## MoFe2Pt3 in P4/mmm, -1.6% biaxial strain in the (001) plane
PBEsol results
electronic density of states near the Fermi level (within about 0.2 eV): 0.704 states/eV per atom
near-EF spin polarization: -8.09 %
largest single-site spin moment (m_max): 2.827 μB
⟨σ∥⟩ (tension positive): -6.994 GPa

## CaLi4P2 in Cmmm
r2SCAN results
remark: doubtful: two programs disagree under PBEsol
cell parameter along the b axis: 15.29 Å

## CH3N3O2Se in P-1
rVV10 results
compression modulus: 16 GPa

## KCdCO3Cl in P-6m2
r2SCAN results
density: 3.571 g/cm³
average distance from each atom to its closest neighbor: 1.887 Å
lattice constant a: 5.106 Å
c lattice constant: 5.087 Å
average of the 2 shortest interatomic distances from the Cl site: 2.543 Å

## stibivanite (Sb2VO5) in C2/c, nonmagnetic calculation
HSEsol results
theoretical VBM–CBM gap: 0.00 eV

## VCr2MgB4 in Pmmm
r2SCAN results
Debye temperature from elastic constants: 926.6 K

## AgAl2S3I in Cm
r2SCAN results
remark: doubtful
hole effective mass mh* harmonically averaged over directions: 1.030 m_e

## La3Ag2NiGa2Sn in Imm2
MACE-MPA-0 (machine-learned potential) results
transverse acoustic velocity vT in polycrystalline form: 1.833 km/s
Debye temperature from elastic constants: 213.0 K

## Cs3ClBr2 in P-3m1
r2SCAN-L results
volume: 45.7 Å3/atom

## MgSc2S4 in Fd-3m, +3% uniaxial strain along [001]
PBEsol results
remark: without LO-TO splitting
highest-frequency Γ mode without LO–TO splitting: 360 cm⁻¹

## Cs3Rb2AuSbAs in R3m
PBEsol+D3 results
remark: doubtful: it includes the strain energy of another functional's geometry
ΔEf: -0.43 eV/atom

## Ca2MnO3 in Immm
r2SCAN results
magnetization M: 0.00 μB/atom

## MnIrZn4 in C2/m, uniaxial strain ∥ [100]: +1.5%, transverse dimensions constant
r2SCAN results
magnetization M: 0.00 μB/atom

## Pb3HgTe4 in P4/mmm
PBEsol results
elastic tensor component C44: 9.16 GPa
Poisson's ratio νH in the Hill approximation: 0.324
polycrystalline longitudinal sound velocity: 2.844 km/s
transverse acoustic velocity vT in polycrystalline form: 1.450 km/s
Debye temperature from elastic constants: 152.5 K

## wurtzite CdTe in P6_3mc, strained +2.4% in shear between [11-20] and [1-100]
vdW-DF3-opt2 results
strain-induced change in total energy: 0.740 meV/atom
shearing stress (τ): 0.279 GPa

## CaGeS2O8 in R-3m
r2SCAN results
remark: doubtful
conduction-band effective mass: 0.96 m_e

## CoAuCuBi3 in P-3m1
r2SCAN results
lattice constant a: 4.338 Å
c lattice constant: 16.07 Å
density: 12.01 g/cm³
average distance from each atom to its closest neighbor: 2.695 Å
minimum distance from Co to its nearest neighbors: 2.541 Å
longest Co–X distance (X = first-shell neighbor): 2.771 Å

## NaBiPb2O6 in C2/m
PBEsol results
volume: 16.7 Å3/atom

## La3Li2Ga2 in C2/m, on the lattice of La3Cu2Ga2
r2SCAN results
average distance from each atom to its closest neighbor: 2.726 Å
average of the 3 shortest interatomic distances from the Li site: 2.596 Å

## B2 MnPd, -2.4% equibiaxial strain in (001)
PBEsol results
remark: not the ground state; doubtful
strain-induced change in total energy: -3.528 meV/atom

## EuSrTi2O6 in I-42m, -0.75% biaxial strain in the (001) plane
PBEsol results
volume: 11.6 Å3/atom

## β-MgMoO4, +4.5% uniaxial strain parallel to [100]
SevenNet-l3i5 (machine-learned potential) results
strain-induced change in total energy: 8.041 meV/atom
stress along the uniaxial loading direction (positive for tension): 4.121 GPa

## MgNi2O3 in C2/c
r2SCAN results
remark: not the ground state
ΔEf: -1.78 eV/atom

## CrFe6Ni7 in P4/mmm, at 1.5 GPa
PBEsol results
magnetization M: 1.34 μB/atom

## Li2MoO4 in Fd-3m
LDA results
conduction-band effective mass: 2.19 m_e

## BaMnSb in P4/nmm
SevenNet-0 (machine-learned potential) results
remark: not the ground state
elastic tensor component C44: 13.16 GPa
Poisson's ratio νH in the Hill approximation: 0.307
polycrystalline longitudinal sound velocity: 3.053 km/s
transverse acoustic velocity vT in polycrystalline form: 1.611 km/s
Debye temperature from elastic constants: 171.5 K

## inverse perovskite LiSrH3
HSE06@PBE results
theoretical VBM–CBM gap: 2.87 eV

## Cs2TiI6 in Fm-3m
r2SCAN results
lowest q = 0 optical phonon frequency ν_opt (minus sign if imaginary): 21.43 cm⁻¹
ne − no: 0.000

## FrKNaBi in P-3m1
PET-MAD-S 1.6 (machine-learned potential) results
lowest q = 0 optical phonon frequency ν_opt (minus sign if imaginary): 23.70 cm⁻¹

## TiTaRh5Pt in Pmm2
MS-B86bl results
electronic density of states near the Fermi level (within about 0.2 eV): 0.463 states/eV per atom

## Pb2NbO4 in I4/mmm
SevenNet-0 (machine-learned potential) results
volume: 15.6 Å3/atom

## LiBi4Nb3O14 in C2/c
HSE06 results
lattice constant a: 13.06 Å
cell parameter along the b axis: 7.686 Å
c lattice constant: 12.18 Å
density: 7.463 g/cm³
average distance from each atom to its closest neighbor: 1.976 Å
β angle of the conventional unit cell: 101.6 °
measured: a = 13.035, b = 7.647, c = 12.217 Å (diffraction, on the paper's own axes)